With SevenNet-0 (machine-learned potential), we obtain for Cs₂FCl in R-3m, No. 166 ((0001) plane strained biaxially by +2.4%, remaining dimensions unchanged) a total energy per atom referenced to zero strain of 4.926 meV/atom and an average in-plane stress (tensile positive) of 0.882 GPa.
Calculations on TaNbMo2 in P2/m with PBE yield an average DOS within approximately ±0.2 eV of the Fermi level of 0.646 states/eV per atom and an average vF of 6.161 10⁵ m/s.
Calculations on ordered Sc₀.₅Ga₀.₅N in P4/mmm, No. 123 (-1.6% uniaxial deformation along [100]) with PBEsol yield a calculated Eg of 0.00 eV.
With LDA, we obtain for Fe7Ru in Im-3m a volume of 10.9 A^3/atom.
Calculations on ordered AgTa₀.₅Nb₀.₅O₃ in R3, No. 146 with PBE (remark: doubtful: it includes the strain energy of another functional's geometry) yield a formation energy of -1.90 eV per atom.
With SevenNet-0 (machine-learned potential), we obtain for ordered LiTa₀.₅Nb₀.₅S₃ in R3, No. 146 an elastic constant C11 of 59.80 GPa, an elastic constant C12 of 30.54 GPa, an elastic constant C13 of 28.77 GPa, an elastic constant C33 of 74.57 GPa and an elastic constant C44 of -1.62 GPa.
In experiments on unstrained MgTi2O5 (pseudobrookite, Cmcm), the band gap is 3.4 eV. With PBE, we obtain for karrooite (magnesium dititanate) (under biaxial strain of +1% in the (001) plane) a calculated direct band gap of 2.743 eV.
Calculations on AuCo4GaS8 in F-43m with PBE (remark: without LO-TO splitting) yield a maximum zone-center phonon frequency (no LO-TO splitting) of 421 cm⁻¹.
Calculations on ordered Hg₃P₀.₅As₁.₅ in R-3m, No. 166 with HSE06 yield a calculated Eg of 0.00 eV.
Calculations on niningerite (magnesium sulphide) (-0.5% uniaxial deformation along [001]) with RPBE yield a calculated direct band gap of 3.595 eV.
Calculations on a two-dimensional structure of gallium(II) telluride (biaxial strain ε∥ = -1.2%) with MACE-MPA-0 (machine-learned potential) (remark: without LO-TO splitting) yield a maximum zone-center phonon frequency (no LO-TO splitting) of 243 cm⁻¹.
As measured, unstrained Si3N4 (P63/m) has a volume of 10.42 Å³/atom (diffraction). With PET-OMat-S (machine-learned potential), we obtain for beta-silicon nitride in P6₃/m, No. 176 (under biaxial strain of -0.5% in the (0001) plane) a volume of 10.5 A^3/atom.
Calculations on Zn₆AlSb in R-3m, No. 166 with PBE yield a ρ_calc of 6.167 g/cm^3, a mean nearest-neighbour distance of 2.673 Å, a lattice parameter a of 4.318 Å, a c lattice constant of 27.07 Å and an average distance from the Sb site to its 8 nearest neighbors of 2.912 Å.
Calculations on magnesia in Fm-3m, No. 225 (under biaxial strain of -1.5% in the (111) plane) with LDA yield a total energy per atom referenced to zero strain of 5.571 meV/atom and an average in-plane stress (tensile positive) of -6.689 GPa.
With PBE+U, we obtain for Ca₄Ni₆O₁₃ in Fmm2, No. 42 a net spin moment of 0.00 μB/atom.
Calculations on NaIn2CrF6 in Fm-3m with PBE+U yield a lattice parameter a of 8.586 Å.
With TPSS, we obtain for Sn₂BiTaO₆ in Pmm2, No. 25 a calculated direct band gap of 1.738 eV.
Calculations on ordered Sn₀.₂Ge₀.₈S₀.₂Te₀.₈ in R3m, No. 160 with LDA yield a directionally averaged hole effective mass (harmonic mean) of 0.298 m0.
With PBEsol, we obtain for Pb2ZrSnO6 in Pmm2 (remark: doubtful: it includes the strain energy of another functional's geometry) a formation energy of -1.97 eV per atom.
With MACE-MPA-0 (machine-learned potential), we obtain for Na₂SnCPO₇ in P2₁/m, No. 11 a volume of 14.3 A^3/atom.
With PBEsol, we obtain for SmMn₂Si₂ in I4/mmm, No. 139 an average DOS within approximately ±0.2 eV of the Fermi level of 2.048 states/eV per atom, a spin polarization near the Fermi level of 61.09 % and a largest local spin magnetic moment μ_spin of 5.367 μ_B.
With SevenNet-0+D3(BJ) (machine-learned potential), we obtain for ordered AlP₀.₅As₀.₅ in R3m, No. 160 a bulk modulus B0 of 87 GPa.
Calculations on ordered MnS₀.₅Se₀.₅ in P-6m2, No. 187 with SevenNet-l3i5 (machine-learned potential) (remark: doubtful: it relaxed to a cell whose proportions differ from the given one's by over 8%) yield a bulk modulus B0 of 57 GPa.
With rVV10, we obtain for Hf₄AlN₃ in P6₃/mmc, No. 194 a calculated Eg of 0.00 eV.
With HSE06, we obtain for lithium borocarbide in P6₃/mmc, No. 194 a calculated direct band gap of 1.907 eV.
Measurements on BaTiO3 (P4mm) find a formation enthalpy of -1659.8 kJ/mol, or -3.4405 eV/atom (298 K). Calculations on rhombohedral BTO in R3m, No. 160 with r2SCAN yield a formation energy of -3.46 eV per atom.
Calculations on LiBiBr4 in C2/m with r2SCAN+D3(BJ) yield an electron effective mass of 0.58 m0.
With rev-vdW-DF2, we obtain for HfSSe in P3m1, No. 156 (under biaxial strain of +1% in the (0001) plane) a total energy per atom referenced to zero strain of 2.285 meV/atom and an average in-plane stress (tensile positive) of 1.554 GPa.
Calculations on BaSr₂Ti₃O₉ in P-3m1, No. 164 with r2SCAN yield a formation energy of -3.46 eV per atom.
Calculations on TiPtSi in F-43m (-0.5% uniaxial strain along [001]) with PBE yield a min. optical phonon freq. at Γ (imag. as negative) of 247.9 cm⁻¹, an average high-frequency dielectric constant of 18.26 and an isotropically averaged refractive index n(λ → ∞) of 4.273.
With optB88-vdW, we obtain for ordered Sn₀.₅Ge₀.₅Se₀.₅Te₀.₅ in Pmn2₁, No. 31 a bulk modulus B0 of 23 GPa.
With PBE, we obtain for MoSiC₂ in P-4m2, No. 115 a volume of 11.9 A^3/atom.